Computed values

Crystal & Symmetry & Case & measured & Method & Remark & Result \\
\hline
Zn6HfO8 & #225 & - & - & MACE-MPA-0 (machine-learned potential) & - & VRH shear modulus G 46.14 GPa; Hill-averaged Young's modulus 125.0 GPa; elastic modulus C11 180.5 GPa; elastic modulus C12 124.7 GPa; elastic modulus C44 64.63 GPa; polycrystalline Poisson's ratio ν (Hill average) 0.355 \\
Ru2AlSn & #123 & - & - & SCAN & - & theoretical E_gap 0.00 eV \\
YZnNiGe2 & #119 & - & - & DFT-r2SCAN & - & c-axis resistivity–mean free path product 24.07 10⁻¹⁶ Ω m² \\
AgTlTe & P4/nmm & - & - & DFT-PBEsol & - & E − E(Pnma) 14.79 meV atom⁻¹ \\
SrBePH & #156 & cell parameters taken from CaBePH & - & HSEsol & - & theoretical min. direct gap 3.035 eV \\
AgNi5 & #65 & - & - & vdW-DF-cx & - & average DOS within approximately ±0.4 eV of the Fermi level 1.560 states/eV per atom; spin polarisation in the vicinity of the Fermi level -55.98 %; maximum atom-resolved spin moment 0.552 μB \\
VMoN & P31m & on the lattice of TiMoN & - & DFT-PBEsol & - & basal-plane ρ_e-ph at 300 K 78.82 uOhm cm; c-axis electron-phonon resistivity at 300 K 59.58 uOhm cm; electron-phonon coupling strength λ 0.844; average distance an electron travels between collisions at 300 K 1.705 nm \\
C49 ZrSi2 & - & under an applied pressure of 6 GPa & ZrSi2 (Cmcm) at ambient pressure: volume = 16.71 Å³/atom (diffraction) & DFT-PBEsol & - & volume 15.6 A^3/atom \\
LaScZn2 & #123 & - & - & WC & - & basal-plane ρλ 10.18 10⁻¹⁶ Ω m²; c-axis resistivity–mean free path product 20.13 10⁻¹⁶ Ω m² \\
RbLiBr2 & #71 & - & RbLiBr2 (Cmcm): volume = 31.56 Å³/atom (diffraction) & r2SCAN+SOC & - & volume 31.5 A^3/atom \\
Ti3Ag5 & #38 & - & - & DFT-HSE06 & - & theoretical E_gap 0.00 eV \\
CaBi2S3O & #8 & - & - & DD-r2SCANH & - & theoretical E_gap 2.09 eV \\
Zn3Ag3Al2 & #189 & - & - & DFT-PBEsol & - & volume 15.9 A^3/atom \\
Ba2InPO6 & #225 & - & - & PET-OMat-S (machine-learned potential) & without LO-TO splitting & maximum zone-center phonon frequency (no LO-TO splitting) 687 cm-1 \\
Au2In & #227 & - & - & MACE-MPA-0 (machine-learned potential) & - & elastic modulus C11 72.74 GPa; elastic modulus C12 77.34 GPa; elastic modulus C44 21.92 GPa \\
LaIrGe & P4/nmm & - & - & PET-OMat-S (machine-learned potential) & - & volume 22.4 A^3/atom \\
BiPTe2IBr & Pm & - & - & B3PW91 & doubtful: it includes the strain energy of another functional's geometry & mixing energy relative to BiPTe2I2 and BiPTe2Br2 in the Pm structure 6.353 meV atom⁻¹ \\
Ta2MoN3 & P-62c & - & - & HSE03+SOC & - & average DOS within approximately ±0.4 eV of the Fermi level 0.297 states/eV per atom \\
CsRbNa2Ti2O6 & #38 & - & - & MACE-MPA-0 (machine-learned potential) & - & heat of formation -2.55 eV per atom \\
Ti2Cd & I4/mmm & - & - & MS0 & - & average DOS within approximately ±0.2 eV of the Fermi level 0.625 states/eV per atom; Fermi-surface average of v_F 2.709 10⁵ m/s \\
Nb5MoCN5 & #156 & - & - & DFT-r2SCAN & - & heat of formation -1.02 eV per atom \\
NbPdGe & #194 & - & - & mBEEF & - & heat of formation -0.47 eV per atom \\
HfCuSi2 & #129 & under biaxial strain of -2.4% in the (001) plane & - & WC & - & theoretical E_gap 0.00 eV \\
Ca4I5Cl3 & #8 & - & - & rVV10 & - & hole effective mass (harmonic mean over directions) 0.889 m0; VRH shear modulus G 7.05 GPa; Hill-averaged Young's modulus 18.40 GPa; highest zone-center phonon frequency of the computed cell 245.2 cm-1; mixing energy relative to CaI2 and CaCl2 in the R-3m structure 17.08 meV atom⁻¹; polycrystalline Poisson's ratio ν (Hill average) 0.305 \\
In3Al2P4Bi & #160 & - & - & DFT-HSE06 & - & theoretical min. direct gap 0.339 eV \\
CuAu-ordered CuInS2 & #115 & under biaxial strain of +3% in the (110) plane & - & revTPSS & - & E_strain 6.071 meV atom⁻¹; average in-plane normal stress (+ tensile, − compressive) 1.658 GPa \\
AlN & Fm-3m & - & AlN (F-43m): highest zone-centre phonon = 646 cm⁻¹ (film, infrared spectroscopic ellipsometry) & DFT-r2SCAN & without LO-TO splitting & maximum zone-center phonon frequency (no LO-TO splitting) 475 cm-1 \\
CsRbTe & #129 & under biaxial strain of +3% in the (001) plane & - & DFT-PBEsol & without LO-TO splitting & maximum zone-center phonon frequency (no LO-TO splitting) 78 cm-1 \\
Hf4Cr & I4/m & on the lattice of Hf4W & - & DFT-r2SCAN & - & average DOS within approximately ±0.2 eV of the Fermi level 1.180 states/eV per atom \\
Hf2GaN & #8 & - & - & r2SCAN+SOC & - & volume 15.4 A^3/atom \\
MgSnF6 & #225 & - & - & TM & - & theoretical E_gap 5.13 eV \\
CuAgBi & #186 & - & - & MS2 & doubtful: it includes the strain energy of another functional's geometry & heat of formation 0.23 eV per atom \\